GGA-PBEsol run on ZnCd3S2Se2 (R-3m, rhombohedral) finished: computed energy band gap = 0.00 eV
GGA-PBEsol run on W2Si (P-31m), -1% biaxial strain in the (0001) plane finished: computed energy band gap = 0.00 eV
HSE06 hybrid DFT run on TaP (I4_1md, tetragonal), +3% biaxial strain in (100), no Poisson relaxation finished: computed energy band gap = 0.00 eV [observed: unstrained TaP (I41md): band gap = 0 eV (metallic, no gap)]
LAK run on MoSi2-type Ti2Pd (I4/mmm) finished: density of states N(E) averaged over approximately EF ± 0.2 eV = 0.583 states/eV per atom, mean Fermi speed = 4.560 10⁵ m/s
GGA-PBEsol run on Zr4AuIn3 (P4/mmm) finished: density of states N(E) averaged over approximately EF ± 0.2 eV = 0.645 states/eV per atom, modulus of rigidity (Hill average) = 52.99 GPa, VRH-averaged elastic modulus E = 137.2 GPa, elastic tensor component C11 = 164.0 GPa, elastic tensor component C12 = 71.67 GPa, elastic tensor component C13 = 93.17 GPa
GGA-PBEsol run on spinel CdAl2O4 (Fd-3m), at 4 GPa (remark: doubtful) finished: directional harmonic mean hole mass ⟨1/mh*⟩⁻¹ = 0.726 m0
GGA-PBEsol run on CmPt2 (Fd-3m, cubic), at 6 GPa finished: density of states N(E) averaged over approximately EF ± 0.2 eV = 0.496 states/eV per atom, highest spin moment of any atom = 6.663 Bohr magnetons
r²SCAN+D3(BJ) run on TaSnTiS6 (P3m1, trigonal), [11-20] axis strained uniaxially by -0.5% finished: average transverse strain = 0.111 %
HSE06 hybrid DFT run on Ga2Ti5ZrO2 (Amm2, orthorhombic) finished: volume = 13.9 A^3/atom
r2SCAN meta-GGA run on CoFe3Si4 (R3, rhombohedral) (remark: doubtful) finished: modulus of rigidity (Hill average) = 123.8 GPa, VRH-averaged elastic modulus E = 313.3 GPa, elastic tensor component C11 = 387.1 GPa, elastic tensor component C12 = 152.2 GPa, elastic tensor component C13 = 125.6 GPa, elastic tensor component C33 = 415.5 GPa
GGA-PBEsol run on W2Ta3Ni (P4/mmm) finished: lowest optical phonon frequency at Γ (imaginary shown as negative) = 69.13 cm⁻¹
GGA-PBEsol run on GaMnSi (Pnma, orthorhombic) (remark: doubtful: the gap is so narrow that the bands may be inverted) finished: directional harmonic mean hole mass ⟨1/mh*⟩⁻¹ = 1.105 m0
rSCAN run on AlTa2 (I4/mmm, tetragonal) (remark: doubtful: it includes the strain energy of another functional's geometry) finished: heat of formation = -0.15 eV per atom [observed: AlTa2 (P42/mnm): formation enthalpy = -34.2 kJ/mol, or -0.118 eV/atom (298 K, Knudsen effusion mass spectrometry)]
r²SCAN+rVV10 run on MnGe (P6/mmm, hexagonal), ferromagnetic finished: volume = 15.0 A^3/atom
OFR2 run on VZrHfSe6 (P312, trigonal) (remark: doubtful: it includes the strain energy of another functional's geometry) finished: heat of formation = -1.18 eV per atom
HSE06 hybrid DFT run on WP (P63/mmc) (remark: doubtful: it includes the strain energy of another functional's geometry) finished: heat of formation = 0.35 eV per atom
GGA-PBEsol run on Rb4Te3Se (Pm, monoclinic), +3% biaxial strain parallel to (001) finished: directional harmonic mean hole mass ⟨1/mh*⟩⁻¹ = 0.607 m0, strain energy = 4.951 meV atom⁻¹, mean in-plane stress (negative in compression) = 0.671 GPa
r2SCAN meta-GGA run on Cd2SrCl6 (C2/m, monoclinic) finished: volume = 28.9 A^3/atom
HSE06+D3 run on C2H8MgN2O4S2 (P21/c) finished: computed Eg (direct) = 5.503 eV
GGA-PBEsol run on TiBaS4 (C2/c, monoclinic), +1% biaxial strain parallel to (100) finished: volume = 27.0 A^3/atom
GGA-PBEsol run on Al3Mg4AgBa2 (P-4m2, tetragonal) finished: density of states N(E) averaged over approximately EF ± 0.2 eV = 0.626 states/eV per atom
rVV10+SOC run on VHfSe3Te (P3m1, trigonal) finished: net magnetic moment μ = 0.19 μB/atom
r2SCAN meta-GGA run on GaIn4As2Sb3 (I-4m2), +3% uniaxial strain along [100], other dimensions held finished: mean NN distance = 2.728 Å, minimum first-shell coordination distance d_min of Ga = 2.573 Å, longest Ga bond length in the first coordination shell = 2.611 Å
MS1 run on CrMn8 (I4/mmm, tetragonal), constrained to the V8Cr lattice (remark: doubtful) finished: density of states N(E) averaged over approximately EF ± 0.2 eV = 0.741 states/eV per atom, spin polarisation near the Fermi level = 11.47 %, highest spin moment of any atom = 3.288 Bohr magnetons
r2SCAN meta-GGA run on Pt8Rh (I4/mmm, tetragonal), [001] axis strained uniaxially by +1.5% finished: computed energy band gap = 0.00 eV
PET-MAD-S 1.6 (machine-learned potential) run on InTi3O (Cmcm, orthorhombic), at 3 GPa finished: volume = 14.6 A^3/atom
r2SCAN meta-GGA run on Si3Ge4 (C2/m, monoclinic), at 1 GPa (remark: doubtful) finished: me* = 0.27 m0
HISS run on ZnCa3O (Pm-3m, cubic), +2% biaxial strain in (110), no Poisson relaxation finished: computed energy band gap = 0.00 eV
PET-MAD-S 1.6 (machine-learned potential) run on Co2TiZr2Si3 (Cmc2_1, orthorhombic), -1% biaxial strain parallel to (001) finished: volume = 14.6 A^3/atom
GGA-PBEsol run on AlCoMg2 (P6_3/mmc, hexagonal) finished: heat of formation = -0.06 eV per atom
r2SCAN meta-GGA run on Ga2In2PSb3 (P3m1, trigonal), -1.6% biaxial strain parallel to (0001) finished: volume = 29.0 A^3/atom
r²SCAN+D3(BJ) run on N (C2/c, monoclinic), at 2 GPa finished: computed Eg (direct) = 7.597 eV [observed: N2 (Pa-3): optical gap = 8.5 eV (film, 6 K, VUV absorption)]